Q: What does DFT-HSE06 give for Rb2NaCdF6 [Fm-3m]?
A: The volume per atom is 17.0 Å3/atom.

Task: estimate the vdW-DF3-opt2 result for Hg3S2Se [Immm].
Answer: volume per atom 22.0 Å3/atom

Q: What does DFT-PBEsol give for Co4PdPt3 [I4/mmm]?
A: The volume per atom is 12.9 Å3/atom.

Task: estimate the PET-OMat-S (machine-learned potential) result for Y4Au3Li [P4/mmm] (-1.2% biaxial strain in the (001) plane).
Answer: volume per atom 23.7 Å3/atom

Task: estimate the DFT-PBEsol result for orthorhombic Si2Ge3C [Imm2, No. 44] (+0.5% biaxial strain in the (001) plane).
Answer: volume per atom 17.9 Å3/atom

Task: estimate the r²SCAN+D3(BJ) result for trigonal InAl3P3Bi [P3m1, No. 156] (at 1.5 GPa).
Answer: volume per atom 23.6 Å3/atom

Task: estimate the DFT-r2SCAN result for layered hexagonal MgMoN2.
Answer: volume per atom 9.6 Å3/atom
When it is measured, the volume is 9.68 Å³/atom (298 K, diffraction).

Q: What does DFT-PBEsol give for orthorhombic BaSr2CdTe4 [Cmmm, No. 65]?
A: The volume per atom is 35.2 Å3/atom.

Q: What does DFT-r2SCAN give for tetragonal TiAg5 [P4/mmm, No. 123] (remark: doubtful: a missing or small moment may come from starting with too little spin, or none)?
A: The volume per atom is 17.2 Å3/atom.

Task: estimate the DFT-HSE06 result for tetragonal SrAu2CuSn [I-4m2, No. 119].
Answer: volume per atom 22.8 Å3/atom

Task: estimate the rVV10 result for cubic CrFe4Pt [F-43m, No. 216] (remark: doubtful).
Answer: volume per atom 12.6 Å3/atom

Q: What does EAM (force field) give for hexagonal Mo2Co3Ni [P-6m2, No. 187]?
A: The volume per atom is 13.1 Å3/atom.

Q: What does PET-OMAD-S (machine-learned potential) give for tetragonal BaPd2Ag4 [I4/mmm, No. 139]?
A: The volume per atom is 19.3 Å3/atom.

Task: estimate the DFT-PBEsol result for tetragonal Ca2ScAgO4 [P4/mmm, No. 123].
Answer: volume per atom 15.8 Å3/atom

Q: What does DFT (LDA) give for cubic Co3PtSi8 [Pm-3m, No. 221]?
A: The volume per atom is 13.0 Å3/atom.

Task: estimate the PET-OMat-S+D3(BJ) (machine-learned potential) result for As4TeSe3Cl4 [P1].
Answer: volume per atom 25.0 Å3/atom